crystal, symmetry, system, theory, remark, theoretical bandgap [eV], measured
LiInO2, I-42d, -, PBEsol, -, 1.60, "LiInO2 (tetragonal, I41/amd): band gap = 4.0 eV (powder, UV-vis diffuse reflectance)"
CaRu2GeAs, I4mm, -, HSEsol, -, 0.00, -
rhombohedral InAlPSb, "R3m, No. 160", constrained to the GaAlPSb lattice, M06-SX, -, 0.24, -
tetragonal Sc2NiPtSb2, "P-4m2, No. 115", -, HSE06, -, 0.18, -
rhombohedral Ga3PO7, "R3m, No. 160", -, HSE06, -, 5.45, -
Y2ScInN4, P4/mmm, -1.5% biaxial strain in the (001) plane, HSEsol, -, 0.72, -
trigonal RbAgTiF6, "P312, No. 149", -, LDA, -, 2.33, -
rhombohedral AgI3, "R-3m, No. 166", -, BEEF-vdW, -, 0.18, -
orthorhombic Ga2AlPN2, "Imm2, No. 44", -, r²SCAN, -, 0.22, -
orthorhombic RuRh2Al4, "Cmmm, No. 65", -, rSCAN, -, 0.00, -
alpha-lithia, -, -4.5% (110) biaxial strain, HSE06, -, 6.64, unstrained Li2O (Fm-3m): band gap = 8.0 eV
tetragonal Pd6Au2Mg3Cd, "I4mm, No. 107", -, HSE06, -, 0.00, -
monoclinic PdCl3F, "Cm, No. 8", -, r2SCAN+SOC, -, 0.00, -
tetragonal Na2CdGeS4, "I-42m, No. 121", -, PBEsol, -, 2.23, -
CaRh3SnGe, P-6m2, -, HSE06, -, 0.00, -
tetragonal KMgSb, "P4/nmm, No. 129", -, GW (G₀W₀@r2SCAN), -, 2.40, -
Au2In, Cmc21, -, HISS, doubtful: it relaxed to a cell whose proportions differ from the given one's by over 8%, 0.00, -
ZnMg2, I4/mcm, -, HSE06, -, 0.00, -
Co3NiSi2, P-4m2, -, r²SCAN, -, 0.00, -
tetragonal silver lanthanum double molybdate (LaAgMo2O8), "I-4, No. 82", "ε_biax = +3% in the (001) plane, all other strains zero", HSE06, -, 4.23, -
rhombohedral Ga3AlAs3Sb, "R3m, No. 160", -, HSE06, -, 0.64, -
MgPtPdGe, Pmmm, -, HSE12s+SOC, -, 0.00, -
monoclinic Cu2ScAlCl8, "C2, No. 5", -, DD-r2SCANH, -, 5.91, -
Sb3Se2, R-3m, -1.2% biaxial strain in the (0001) plane, r²SCAN, -, 0.00, -